crystal  space group  case  method  result  experiment
As6Ga5In  P31m, No. 157  uniaxially strained by +3% along [11-20]  hybrid DFT (HSE06)  lattice constant a 7.036 Å; lattice constant c 6.650 Å; density 5.220 g/cm³; mean distance to the nearest neighbour 2.480 Å; shortest distance from As to its first shell of neighbours 2.451 Å; longest distance from As to its first shell of neighbours 2.649 Å  -
Al5N2PAs2  R3m  at 2 GPa  DFT (r2SCAN)  lattice constant a 3.589 Å; lattice constant c 44.75 Å; density 3.429 g/cm³; mean distance to the nearest neighbour 2.113 Å; shortest distance from Al to its first shell of neighbours 1.868 Å; longest distance from Al to its first shell of neighbours 2.402 Å  -
AgBO2  C2/c, No. 15  -  HSE06+D3  lattice constant a 6.190 Å; lattice constant b 8.387 Å; lattice constant c 4.028 Å; density 5.095 g/cm³; mean distance to the nearest neighbour 1.646 Å; β of the conventional cell 110.0 °  -
Br4HgPbTl2  C2/m, No. 12  -  DFT (r2SCAN)  lattice constant a 13.86 Å; lattice constant b 4.530 Å; lattice constant c 9.458 Å; density 6.829 g/cm³; mean distance to the nearest neighbour 3.131 Å; β of the conventional cell 111.5 °  -
AuRhTe2  R-3m, No. 166  -  DFT-PBEsol  lattice constant a 3.966 Å; lattice constant c 23.22 Å; density 8.745 g/cm³; mean distance to the nearest neighbour 2.587 Å  -
K2SSe  P6_3mc, No. 186  -  DFT (r2SCAN)  lattice constant a 5.161 Å; lattice constant c 11.12 Å; density 2.450 g/cm³; mean distance to the nearest neighbour 2.778 Å; shortest distance from S to its first shell of neighbours 2.291 Å; longest distance from S to its first shell of neighbours 2.291 Å  -
Hf2SSe5Zr  Cm, No. 8  -  HSE06+D3  lattice constant a 6.456 Å; lattice constant b 11.18 Å; lattice constant c 6.294 Å; density 6.400 g/cm³; mean distance to the nearest neighbour 2.603 Å; β of the conventional cell 90.08 °  -
CdZnSSe  R3m  -4.5% uniaxial strain along [0001]  DFT (r2SCAN)  lattice constant a 4.108 Å; lattice constant c 19.39 Å; density 5.077 g/cm³; mean distance to the nearest neighbour 2.438 Å; shortest distance from Se to its first shell of neighbours 2.408 Å; longest distance from Se to its first shell of neighbours 2.576 Å  -
Pb2SSe  I4_1/amd, No. 141  external pressure of 1 GPa  hybrid DFT (HSE06)  lattice constant a 6.039 Å; lattice constant c 12.07 Å; density 7.931 g/cm³; mean distance to the nearest neighbour 2.963 Å; shortest distance from S to its first shell of neighbours 2.944 Å; longest distance from S to its first shell of neighbours 3.020 Å  -
BeSe2Zn  P3m1, No. 156  uniaxially strained by -4.5% along [0001]  DFT (r2SCAN)  lattice constant a 3.861 Å; lattice constant c 6.039 Å; density 4.948 g/cm³; mean distance to the nearest neighbour 2.266 Å; shortest distance from Se to its first shell of neighbours 2.182 Å; longest distance from Se to its first shell of neighbours 2.387 Å  -
Y2Rh3Ge  R-3m  -  DFT (r2SCAN)  lattice constant a 5.572 Å; lattice constant c 11.82 Å; density 8.767 g/cm³; mean distance to the nearest neighbour 2.661 Å; mean distance from Rh to its 12 nearest neighbours 2.895 Å  a = 5.552, c = 11.82 Å (X-ray diffraction)
Cd3Mg2Te6Zn  P-4m2, No. 115  -  DFT (r2SCAN)  lattice constant a 4.558 Å; lattice constant c 19.40 Å; density 5.015 g/cm³; mean distance to the nearest neighbour 2.776 Å  -